Task: estimate the r²SCAN result for Sc$_4$Co$_7$Ge$_6$ [Im$\bar{3}$m, No. 229] (ε = +1.6% along [111], all other strain components zero).
Answer: D(E) averaged from about 0.4 eV below to about 0.4 eV above E$_F$ 0.556 states/eV per atom, elastic strain energy 3.233 meV atom⁻¹ and longitudinal stress in uniaxial tension (+) or compression (−) 4.579 GPa

Q: What does r²SCAN give for LiV2O4 [Fd-3m] (started as Fd-3m)?
A: The D(E) averaged from about 0.4 eV below to about 0.4 eV above E$_F$ is 0.346 states/eV per atom, the electron spin polarization in an energy window around E$_F$ is 95.51 % and the maximum local spin moment is 1.424 μ_B.

Task: estimate the WC result for pyrite-type PdAs$_2$.
Answer: D(E) averaged from about 0.4 eV below to about 0.4 eV above E$_F$ 0.271 states/eV per atom

Q: What does GGA-PBE give for CuSi$_4$ [Ccce, No. 68] (with the lattice vectors of AuSi$_4$)?
A: The D(E) averaged from about 0.4 eV below to about 0.4 eV above E$_F$ is 0.342 states/eV per atom.

Task: estimate the rev-vdW-DF2 result for Al$_3$B$_5$As$_8$ [Pm, No. 6].
Answer: D(E) averaged from about 0.4 eV below to about 0.4 eV above E$_F$ 0.200 states/eV per atom

Q: What does GGA-PBE give for V$_{10}$Sn$_3$Si$_3$ [P$\bar{6}$2m, No. 189]?
A: The D(E) averaged from about 0.4 eV below to about 0.4 eV above E$_F$ is 0.843 states/eV per atom.

Task: estimate the GGA-PBEsol result for YFe3 [R-3m] (+1.6% biaxial strain in the (0001) plane).
Answer: D(E) averaged from about 0.4 eV below to about 0.4 eV above E$_F$ 1.026 states/eV per atom, electron spin polarization in an energy window around E$_F$ -18.91 % and maximum local spin moment 2.246 μ_B
As measured, unstrained YFe3 (R-3m) has an ordered moment of 1.77 μB (polycrystal, for Fe, 2 K, mean over Fe sites).

Task: estimate the r²SCAN result for Ir$_3$CuAl$_{12}$ [Pmm2, No. 25].
Answer: D(E) averaged from about 0.4 eV below to about 0.4 eV above E$_F$ 0.222 states/eV per atom

Task: estimate the TPSS result for Pb$_3$C$_2$Ge [Cmc2$_1$, No. 36] (external pressure of 2 GPa).
Answer: D(E) averaged from about 0.4 eV below to about 0.4 eV above E$_F$ 0.346 states/eV per atom

Task: estimate the r²SCAN result for Fe [I4/mmm] (-1.5% biaxial strain in the (001) plane, other dimensions held).
Answer: D(E) averaged from about 0.4 eV below to about 0.4 eV above E$_F$ 1.011 states/eV per atom, maximum local spin moment 2.344 μ_B, elastic strain energy 3.111 meV atom⁻¹ and average in-plane stress (σ$_{xx}$ + σ$_{yy}$)/2 (tensile > 0) -4.503 GPa
When unstrained Fe (γ (fcc), Fm-3m) is measured, the ordered moment is 0.7 μB (for Fe, approximate, metastable γ-Fe at low temperature).

Q: What does revPBE give for Si$_3$P$_4$ [I$\bar{4}$3d, No. 220]?
A: The D(E) averaged from about 0.4 eV below to about 0.4 eV above E$_F$ is 0.287 states/eV per atom.

Q: What does GGA-PBE give for MgFe2O4 [Fd-3m] (remark: not the ground state; doubtful)?
A: The D(E) averaged from about 0.4 eV below to about 0.4 eV above E$_F$ is 0.456 states/eV per atom and the maximum local spin moment is 3.824 μ_B.
Experiment gives it an ordered moment of 3.89 μB (spinel, for Fe, Fe3+ on tetrahedral A site, 14 mol% Mg on A sites, neutron diffraction).

Q: What does GGA-PBEsol give for Sr$_4$Bi$_3$ [I$\bar{4}$3d, No. 220] (ε = +2.4% along [111], all other strain components zero) (remark: doubtful)?
A: The D(E) averaged from about 0.4 eV below to about 0.4 eV above E$_F$ is 0.552 states/eV per atom.

Q: What does LAK give for Ru$_4$PdNi$_3$Si$_4$ [Pm, No. 6] (+0.5% [010] uniaxial strain)?
A: The D(E) averaged from about 0.4 eV below to about 0.4 eV above E$_F$ is 0.646 states/eV per atom.

Q: What does GGA-PBEsol give for HfZr$_3$Ti$_2$N$_6$ [Cm, No. 8] (under biaxial strain of -1% in the (001) plane)?
A: The D(E) averaged from about 0.4 eV below to about 0.4 eV above E$_F$ is 0.367 states/eV per atom, the elastic strain energy is 3.829 meV atom⁻¹ and the average in-plane stress (σ$_{xx}$ + σ$_{yy}$)/2 (tensile > 0) is -5.704 GPa.

Task: estimate the PBE+D3(BJ) result for TiZr3Se4Te4 [P3m1].
Answer: D(E) averaged from about 0.4 eV below to about 0.4 eV above E$_F$ 0.321 states/eV per atom